Calculated properties

DFT-LDA run on PdGa2S4 (C2/m) finished: average DOS within approximately ±0.2 eV of the Fermi level = 0.479 states/eV per atom
r²SCAN+rVV10 run on trigonal Hf₂Zr₂O (P3̄m1) finished: average DOS within approximately ±0.2 eV of the Fermi level = 0.685 states/eV per atom
r2SCAN meta-GGA run on WRuAl2 (I4/mmm), on the lattice of WRuNi2 finished: average DOS within approximately ±0.2 eV of the Fermi level = 0.546 states/eV per atom, average Fermi velocity = 6.637 10⁵ m/s, direction-averaged Drude plasma frequency = 7.536 eV, ħω_p,ab = 7.768 eV, intraband plasma frequency ω_p (E ∥ c) = 7.049 eV, directionally averaged resistivity–mean free path product = 6.366 10⁻¹⁶ Ω m²
r2SCAN meta-GGA run on tetragonal BeAg₂SnTe₄ (I4̄2m), shear strain of +2.25% between the [100] and [001] directions finished: average DOS within approximately ±0.2 eV of the Fermi level = 0.096 states/eV per atom, strain energy per atom = 1.057 meV per atom, shear stress = 0.501 GPa
HSEsol+SOC run on monoclinic TiSnSe₄ (C2/m) finished: average DOS within approximately ±0.2 eV of the Fermi level = 0.229 states/eV per atom
GGA-PBEsol run on TaNbCN (P63mc) finished: average DOS within approximately ±0.2 eV of the Fermi level = 0.307 states/eV per atom, Voigt–Reuss–Hill shear modulus = 184.9 GPa, Hill-averaged Young's modulus = 464.8 GPa, c11 = 551.3 GPa, c12 = 159.2 GPa, c13 = 210.0 GPa
r²SCAN-L run on TaVMoRu (P4mm) finished: average DOS within approximately ±0.2 eV of the Fermi level = 0.421 states/eV per atom, average Fermi velocity = 3.657 10⁵ m/s
optB88-vdW run on TiNb3B4 (Cm) finished: average DOS within approximately ±0.2 eV of the Fermi level = 0.292 states/eV per atom
DFT-LDA run on orthorhombic Si₂CGe (Pmm2), uniaxially strained by -0.75% along [010] finished: average DOS within approximately ±0.2 eV of the Fermi level = 0.188 states/eV per atom, average Fermi velocity = 5.490 10⁵ m/s
optB86b-vdW run on TiHfZr2 (Cmmm) finished: average DOS within approximately ±0.2 eV of the Fermi level = 1.574 states/eV per atom, average Fermi velocity = 3.967 10⁵ m/s
optB86b-vdW run on tetragonal CaRu₂GeAs (I4mm), lattice parameters set to SrRu₂GeAs values finished: average DOS within approximately ±0.2 eV of the Fermi level = 0.589 states/eV per atom
HSEsol run on Ta3Ru (Fm-3m) finished: average DOS within approximately ±0.2 eV of the Fermi level = 0.514 states/eV per atom, average Fermi velocity = 5.437 10⁵ m/s
DFT-LDA run on rhombohedral vanadium(III) oxide finished: average DOS within approximately ±0.2 eV of the Fermi level = 0.745 states/eV per atom, spin polarization near E_F = -6.49 %, maximum atom-resolved spin moment = 0.645 μ_B [measured: ordered moment = 1.2 μB (for V)]
r2SCAN meta-GGA run on orthorhombic Y₂Rh₂In (Immm) finished: average DOS within approximately ±0.2 eV of the Fermi level = 0.582 states/eV per atom
GW (G0W0@PBEsol) run on tetragonal Ti₂Rh (I4/mmm), (001) plane strained biaxially by -3.6% (remark: doubtful: the average over energy may be far from the value at the Fermi level itself, and can even change the other way) finished: average DOS within approximately ±0.2 eV of the Fermi level = 0.428 states/eV per atom
r2SCAN meta-GGA run on trigonal SnSiC (P3̄m1), +3% strain along [11̄00], no Poisson relaxation finished: average DOS within approximately ±0.2 eV of the Fermi level = 0.078 states/eV per atom, strain energy per atom = 10.01 meV per atom, uniaxial normal stress (compression negative) = 5.709 GPa
HISS run on B20 MnSi (P213) finished: average DOS within approximately ±0.2 eV of the Fermi level = 0.401 states/eV per atom, spin polarization near E_F = -54.74 %, maximum atom-resolved spin moment = 3.590 μ_B [measured: ordered moment = 0.4 μB (cubic B20, for Mn, 0 K)]
GGA-PBEsol run on tetragonal Ir₃Ge (I4/mcm) finished: average DOS within approximately ±0.2 eV of the Fermi level = 0.575 states/eV per atom, Voigt–Reuss–Hill shear modulus = 124.4 GPa, Hill-averaged Young's modulus = 329.8 GPa, c11 = 492.0 GPa, c12 = 212.1 GPa, c13 = 229.9 GPa
HSE12s run on hexagonal NbIrZn (P6̄2m) finished: average DOS within approximately ±0.2 eV of the Fermi level = 0.652 states/eV per atom
r²SCAN+rVV10 run on Pt2CuAl (I4/mmm) finished: average DOS within approximately ±0.2 eV of the Fermi level = 0.228 states/eV per atom, average Fermi velocity = 10.08 10⁵ m/s
r²SCAN-L run on tetragonal RuO₂ (ruthenium(IV) oxide) (P4₂/mnm), (110) plane strained biaxially by +3% finished: average DOS within approximately ±0.2 eV of the Fermi level = 0.584 states/eV per atom
DFT-LDA run on triclinic LiS₈ (P1̄) finished: average DOS within approximately ±0.2 eV of the Fermi level = 0.200 states/eV per atom
WC run on Ti4TaCo3 (P4/mmm), -0.8% uniaxial strain along [110] finished: average DOS within approximately ±0.2 eV of the Fermi level = 1.059 states/eV per atom
DFT-LDA run on tetragonal NbW₃ (P4₂/mmc) finished: average DOS within approximately ±0.2 eV of the Fermi level = 0.675 states/eV per atom
GGA-PBEsol run on orthorhombic BaAgAuGa₂ (Imm2) finished: average DOS within approximately ±0.2 eV of the Fermi level = 0.391 states/eV per atom, Voigt–Reuss–Hill shear modulus = 19.99 GPa, Hill-averaged Young's modulus = 54.47 GPa, direction-averaged Drude plasma frequency = 4.410 eV, directionally averaged resistivity–mean free path product = 18.13 10⁻¹⁶ Ω m², ν (Hill average) = 0.362
GGA-PBEsol run on monoclinic Ta₂CrTiMn₂ (C2/m) finished: average DOS within approximately ±0.2 eV of the Fermi level = 1.075 states/eV per atom, spin polarization near E_F = 20.44 %, Voigt–Reuss–Hill shear modulus = 78.91 GPa, Hill-averaged Young's modulus = 212.2 GPa, maximum atom-resolved spin moment = 0.492 μ_B, ν (Hill average) = 0.344
HSE06 hybrid DFT run on cubic NbVRe₂ (Fm3̄m) finished: average DOS within approximately ±0.2 eV of the Fermi level = 0.185 states/eV per atom, average Fermi velocity = 4.246 10⁵ m/s, Voigt–Reuss–Hill shear modulus = 155.0 GPa, Hill-averaged Young's modulus = 396.6 GPa, c11 = 569.3 GPa, c12 = 164.1 GPa
r2SCAN meta-GGA run on tetragonal BaFe₂C₂ (I4/mmm), +3% equibiaxial strain in (001), other strain components zero finished: average DOS within approximately ±0.2 eV of the Fermi level = 0.519 states/eV per atom, strain energy per atom = 28.66 meV per atom, average in-plane stress (tensile positive) = 10.54 GPa
DFT-LDA run on orthorhombic TiTaW₄ (Cmmm) finished: average DOS within approximately ±0.2 eV of the Fermi level = 0.657 states/eV per atom
r2SCAN meta-GGA run on Ga3Sn (Pm-3m) (remark: doubtful) finished: average DOS within approximately ±0.2 eV of the Fermi level = 0.348 states/eV per atom, average Fermi velocity = 14.04 10⁵ m/s
HSE06 hybrid DFT run on TaNbAgNi (P4mm) finished: average DOS within approximately ±0.2 eV of the Fermi level = 0.517 states/eV per atom, average Fermi velocity = 3.621 10⁵ m/s
r2SCAN meta-GGA run on LiTeF6 (Fm-3m), on the lattice of AgTeF6 finished: average DOS within approximately ±0.2 eV of the Fermi level = 0.531 states/eV per atom